* MoWO5 [Amm2, no. 38]: PET-MAD-S 1.6 (machine-learned potential) lowest optical phonon at the zone centre (negative if imaginary) 79.16 cm⁻¹
* Na2ZnSnSTe3 [Cm, no. 8]: PET-OMat-S (machine-learned potential) lowest optical phonon at the zone centre (negative if imaginary) 42.02 cm⁻¹
* NbVP [P-62m, no. 189]: PBEsol lowest optical phonon at the zone centre (negative if imaginary) 138.3 cm⁻¹
* Ti2CuPd5 [I4/mmm, no. 139], ε_biax = -2.4% in the (001) plane: EAM (force field) lowest optical phonon at the zone centre (negative if imaginary) 43.98 cm⁻¹
* Ba2AlNbO6 [Fm-3m], +2.4% uniaxial strain along [111], other dimensions held: r2SCAN lowest optical phonon at the zone centre (negative if imaginary) 127.6 cm⁻¹, mean electronic relative permittivity 4.525, long-wavelength refractive index (mean over directions) 2.127, birefringence (extraordinary less ordinary index) 0.009
* MgYAuGa [F-43m], -1% uniaxial strain along [110]: PBEsol lowest optical phonon at the zone centre (negative if imaginary) 85.53 cm⁻¹
* Zr4SiC2S [P-6m2, no. 187]: PET-OMat-S (machine-learned potential) lowest optical phonon at the zone centre (negative if imaginary) 87.61 cm⁻¹
* WPt2 [Immm, no. 71], at 4 GPa: PBEsol lowest optical phonon at the zone centre (negative if imaginary) 114.8 cm⁻¹
* anatase TiO2 [I4_1/amd, no. 141], -0.8% uniaxial deformation along [001]: PET-OMAD-S (machine-learned potential) lowest optical phonon at the zone centre (negative if imaginary) 123.1 cm⁻¹, mean lattice thermal conductivity at 300 K 9.253 W/(m K), lattice thermal conductivity across the c axis at 300 K 11.15 W/(m K), lattice thermal conductivity along the c axis at 300 K 5.449 W/(m K), mean lattice thermal conductivity at 300 K with a single isotope of each element 9.280 W/(m K) [expt.: TiO2 (I41/amd): thermal conductivity 13.9 W/(m K) (film, 345 nm, in the basal plane, 295 K, beam-offset time-domain thermoreflectance), thermal conductivity 4.3 W/(m K) (film, 345 nm, along c, 295 K, time-domain thermoreflectance); TiO2 (anatase, I41/amd): thermal conductivity 5.7 W/(m K) (300 nm polycrystalline sputtered film, through-thickness, electrical conductivity below 3 S/m, pulsed light heating thermoreflectance)]
* VPd [Pmma, no. 51]: r2SCAN lowest optical phonon at the zone centre (negative if imaginary) 63.92 cm⁻¹
* stannite Cu2ZnGeSe4 [I-42m, no. 121], -1.2% uniaxial deformation along [100]: PBEsol lowest optical phonon at the zone centre (negative if imaginary) 58.94 cm⁻¹
* Al8P7As [F-43m]: GFN1-xTB (tight binding) lowest optical phonon at the zone centre (negative if imaginary) 78.38 cm⁻¹
* MnP-type PtGe [Pnma]: SevenNet-0 (machine-learned potential) lowest optical phonon at the zone centre (negative if imaginary) 15.07 cm⁻¹
* K2SnNbO6 [Fm-3m, no. 225]: MACE-MPA-0 (machine-learned potential) lowest optical phonon at the zone centre (negative if imaginary) 125.1 cm⁻¹
* Al2SnO5 [Cmcm, no. 63]: PET-MAD-S 1.6+D3(BJ) (machine-learned potential) lowest optical phonon at the zone centre (negative if imaginary) 126.1 cm⁻¹
* Ta2Pb2CGe3 [Pmm2, no. 25]: MACE-MPA-0 (machine-learned potential) lowest optical phonon at the zone centre (negative if imaginary) -75.82 cm⁻¹
* orthorhombic Ti3Sn: PBEsol lowest optical phonon at the zone centre (negative if imaginary) 89.08 cm⁻¹
* Ag3TaTe4 [P-43m, no. 215]: PBEsol lowest optical phonon at the zone centre (negative if imaginary) 38.42 cm⁻¹, mean electronic relative permittivity 7.477, mean lattice thermal conductivity at 300 K 2.800 W/(m K), mean lattice thermal conductivity at 300 K with a single isotope of each element 2.817 W/(m K), long-wavelength refractive index (mean over directions) 2.734, birefringence (extraordinary less ordinary index) 0.000
* W4CuAl5 [P4/mmm, no. 123]: PBEsol lowest optical phonon at the zone centre (negative if imaginary) 54.25 cm⁻¹
* Mg2SnO4 [P-3m1, no. 164]: PBEsol lowest optical phonon at the zone centre (negative if imaginary) -42.67 cm⁻¹, mean electronic relative permittivity 3.768, long-wavelength refractive index (mean over directions) 1.941, birefringence (extraordinary less ordinary index) 0.099
* LaSn [Cmcm, no. 63]: SG4 lowest optical phonon at the zone centre (negative if imaginary) 72.99 cm⁻¹
* Ru7Pt [Fmm2]: MACE-MPA-0 (machine-learned potential) lowest optical phonon at the zone centre (negative if imaginary) 112.9 cm⁻¹
* ZrTi5O3 [P31m, no. 157]: SevenNet-0 (machine-learned potential) lowest optical phonon at the zone centre (negative if imaginary) 132.2 cm⁻¹
* Ni2CuSn [I4/mmm]: HSE06 (remark: doubtful: it relaxed to a cell whose proportions differ from the given one's by over 8%) lowest optical phonon at the zone centre (negative if imaginary) 155.3 cm⁻¹